Calculations on F6Li2Tc in P42/mnm, #136 with r2SCAN (remark: the magnetic order is undecided) yield a maximum atomic magnetic moment μ_max of 1.74 μB, a J_s of 0.00 T and a ferromagnetic stabilization energy relative to the lowest competing magnetic order of -0.4 meV per magnetic atom. With r²SCAN+U, we obtain for AlMnO5Sm in Pbam, #55 (remark: 4f moments left out) a maximum atomic magnetic moment μ_max of 2.59 μB, a J_s of 0.00 T and a ferromagnetic stabilization energy relative to the lowest competing magnetic order of -10 meV per magnetic atom. Calculations on B4Cr2MnMo3 in Pm, #6 with r2SCAN yield a maximum atomic magnetic moment μ_max of 2.75 μB, a J_s of 0.00 T, a magnitude of the spin polarization at the Fermi level of 0.00 % and a ferromagnetic stabilization energy relative to the lowest competing magnetic order of -31 meV per magnetic atom. Calculations on Mg5VO6 in C2/m with r2SCAN yield a maximum atomic magnetic moment μ_max of 2.15 μB and a ferromagnetic stabilization energy relative to the lowest competing magnetic order of -179 meV per magnetic atom. Calculations on Ni3GeS in Pnma with r²SCAN+rVV10 (remark: the magnetic order is undecided) yield a maximum atomic magnetic moment μ_max of 0.14 μB, a J_s of 0.06 T, a magnitude of the spin polarization at the Fermi level of 32 % and a ferromagnetic stabilization energy relative to the lowest competing magnetic order of 0.0 meV per magnetic atom. Calculations on Al4FeLa in Pmma, #51 with r2SCAN yield a maximum atomic magnetic moment μ_max of 1.60 μB, a J_s of 0.00 T, a magnitude of the spin polarization at the Fermi level of 0.00 % and a ferromagnetic stabilization energy relative to the lowest competing magnetic order of -65 meV per magnetic atom. Calculations on Cr6Ta7 in R-3m, #166 with r2SCAN yield a maximum atomic magnetic moment μ_max of 1.14 μB, a J_s of 0.01 T, a magnitude of the spin polarization at the Fermi level of 0.00 % and a ferromagnetic stabilization energy relative to the lowest competing magnetic order of -6 meV per magnetic atom. Calculations on Co2FeTi in Fm-3m, #225 with r2SCAN yield a maximum atomic magnetic moment μ_max of 3.17 μB, a J_s of 1.35 T, a magnitude of the spin polarization at the Fermi level of 56 % and a ferromagnetic stabilization energy relative to the lowest competing magnetic order of 168 meV per magnetic atom. In the lab, FeGaO3 (Pc2_1n, Pna21) shows an ordered moment of 4.5 μB (for Fe, Fe2 site). In the lab, FeGaO3 (orthorhombic Pc2_1n, Pna21) shows a saturation moment per atom of 0.09 μB (ceramic, 5 K, vibrating sample magnetometry). Calculations on FeGaO3 in R-3 with r²SCAN+U yield a maximum atomic magnetic moment μ_max of 3.96 μB, a J_s of 0.00 T and a ferromagnetic stabilization energy relative to the lowest competing magnetic order of -14.5 meV per magnetic atom. Calculations on Mn2O5Sc in Cmcm, #63 with r2SCAN yield a maximum atomic magnetic moment μ_max of 2.90 μB, a J_s of 0.00 T, a magnitude of the spin polarization at the Fermi level of 0.00 % and a ferromagnetic stabilization energy relative to the lowest competing magnetic order of -39 meV per magnetic atom. Calculations on HfFe4P2 in P42/mnm with r2SCAN yield a maximum atomic magnetic moment μ_max of 2.42 μB, a J_s of 1.21 T, a magnitude of the spin polarization at the Fermi level of 44 % and a ferromagnetic stabilization energy relative to the lowest competing magnetic order of 40 meV per magnetic atom. Calculations on BGdN2 in R-3c, #167 with r2SCAN (remark: the magnetic order is undecided) yield a maximum atomic magnetic moment μ_max of 6.90 μB, a J_s of 0.00 T and a ferromagnetic stabilization energy relative to the lowest competing magnetic order of -4 meV per magnetic atom.